half-Heusler ScAuSn by r2SCANh => calculated Eg 0.53 eV
Ba3FeNb2O9 [P-3m1] by HSE06 => calculated Eg 1.27 eV
BaGdO3 [R-3c] by HSE06 => calculated Eg 0.00 eV
Cs2Sn2ICl5 [Amm2] by G0W0 with spin-orbit coupling => calculated Eg 2.16 eV
LiSrPrTeO6 [Cm] by HSE06 (remark: 4f levels left out) => calculated Eg 5.57 eV
VAl10 [Fd-3m] by r2SCAN => calculated Eg 0.00 eV [measured: band gap 0 eV (a metal, no gap)]
Ga2AlSb3 [I-4m2] by an optimally tuned hybrid with spin-orbit coupling => calculated Eg 0.95 eV
Zr3GeN [Cmcm] by HSE06 => calculated Eg 0.00 eV
KLiSi2O5 [P21] by DD-r2SCANH => calculated Eg 9.24 eV
Ti4AlC2 [Cmcm] by r2SCAN => calculated Eg 0.00 eV
Zn5Te4Se [I-4] by HSE06 => calculated Eg 2.29 eV
Pb2HgO2I2 [C2/m] by DD-r2SCANH with spin-orbit coupling => calculated Eg 2.62 eV
Ge3Sb2O9 [P63/m] by HSE06 => calculated Eg 4.47 eV
InGaTe3 [Cc] by r2SCAN+rVV10 => calculated Eg 0.96 eV
BaCu2SnSe4 [Ama2] by HSE06 => calculated Eg 1.54 eV [measured: band gap 1.72 eV (powder)]
Sr2GaGeP [Cmc21] by HSE06 => calculated Eg 0.00 eV
TlBi3Si6O18 [P3], treated as non-magnetic by r2SCANh => calculated Eg 2.99 eV
BiGaO3 [Pcca] by G0W0 with spin-orbit coupling => calculated Eg 3.30 eV
Mg18Hg17AlS36 [C2] by r2SCANh => calculated Eg 0.00 eV
InB3O6 [P63mc] by DD-r2SCANH with spin-orbit coupling => calculated Eg 8.87 eV
ScAuGe [P63mc] by PBEsol => calculated Eg 0.00 eV
Hf2ZrN4 [C2/m] by r2SCANh => calculated Eg 1.86 eV
ScO2 [C2/m] by evGW0 => calculated Eg 6.42 eV
PrCuAsO [P4/nmm] by HSE06 (remark: 4f levels left out) => calculated Eg 0.00 eV